DFT results

rhombohedral magnesium metasilicate [R3̄c, No. 167] by PET-MAD-S 1.6 (machine-learned potential) => volume 10.5 Å³/atom [experiment: MgSiO3 (Pbca): volume = 10.39 Å³/atom (diffraction)]
tetragonal HfZr₃N₄ [I4/mmm, No. 139] by GGA-PBEsol => volume 11.7 Å³/atom
CsCl-type LiAg [Pm3̄m, No. 221] by GGA-PBE => volume 16.1 Å³/atom [experiment: volume = 15.90 Å³/atom (diffraction)]
tetragonal GaBAs₂ [P4̄m2, No. 115] by GGA-PBEsol => volume 17.8 Å³/atom
bcc lithium by r²SCAN => volume 21.2 Å³/atom [experiment: volume = 21.63 Å³/atom (293 K, diffraction)]
rock salt titanium carbide [Fm3̄m, No. 225], -1.2% (001) biaxial strain by r²SCAN => volume 10.0 Å³/atom [experiment: unstrained TiC (Fm-3m): volume = 10.13 Å³/atom (diffraction)]
Li2CN2 [I4/mmm] by PET-OMAD-S (machine-learned potential) => volume 11.6 Å³/atom [experiment: volume = 11.78 Å³/atom (diffraction)]
low cristobalite (silica), at 6 GPa by PET-OMAD-S (machine-learned potential) => volume 11.4 Å³/atom [experiment: SiO2 (P41212) at ambient pressure: volume = 14.36 Å³/atom (301 K, diffraction)]
otavite (cadmium carbonate) by GGA-PBEsol => volume 11.5 Å³/atom [experiment: volume = 11.39 Å³/atom (diffraction)]
tetragonal ruthenium dioxide [P4₂/mnm, No. 136], [001] axis strained uniaxially by +1% by SevenNet-l3i5 (machine-learned potential) => volume 10.8 Å³/atom [experiment: unstrained RuO2 (P42/mnm): volume = 10.46 Å³/atom (diffraction)]
zinc selenide by rev-vdW-DF2 => volume 23.5 Å³/atom [experiment: volume = 22.76 Å³/atom (diffraction)]
cubic Al₄AsN₃ [P4̄3m, No. 215] by GGA-PBEsol => volume 13.0 Å³/atom
CuPt-type InAlP₂ by rev-vdW-DF2 => volume 23.4 Å³/atom
rhombohedral germanium selenide by PW91 => volume 23.5 Å³/atom [experiment: GeSe (Pnma): volume = 22.57 Å³/atom (diffraction)]
hexagonal MgMoN₂ [P6₃/mmc, No. 194], at 4 GPa by GGA-PBEsol => volume 9.4 Å³/atom [experiment: MgMoN2 (P63/mmc) at ambient pressure: volume = 9.68 Å³/atom (298 K, diffraction)]
cubic MgAgSn [F4̄3m, No. 216] by DFT-LDA => volume 21.5 Å³/atom
gray tin (tin) by GGA-PBE => volume 37.3 Å³/atom [experiment: volume = 34.19 Å³/atom (diffraction)]
orthorhombic SrCaZnN₂ [Cmcm, No. 63] by PET-OMAD-S (machine-learned potential) => volume 17.1 Å³/atom
wurtzite cadmium sulfide by GGA-PBEsol => volume 24.8 Å³/atom [experiment: volume = 25.12 Å³/atom (diffraction)]
tetragonal Ga₂SbP [P4̄m2, No. 115] by GGA-PBE => volume 25.4 Å³/atom
NbC [Pm-3m] by MS2 => volume 14.0 Å³/atom [experiment: NbC (Fm-3m): volume = 11.16 Å³/atom (diffraction)]
aluminum nitride, at 1.5 GPa by GGA-PBEsol => volume 10.4 Å³/atom [experiment: AlN (P63mc) at ambient pressure: volume = 10.43 Å³/atom (diffraction)]
rhombohedral InGaN₂ [R3̄m, No. 166], -2% (0001) biaxial strain by GFN1-xTB (tight binding) => volume 12.3 Å³/atom
Hf2Ni [I4/mcm] by GGA-PBE => volume 17.9 Å³/atom [experiment: volume = 17.95 Å³/atom (diffraction)]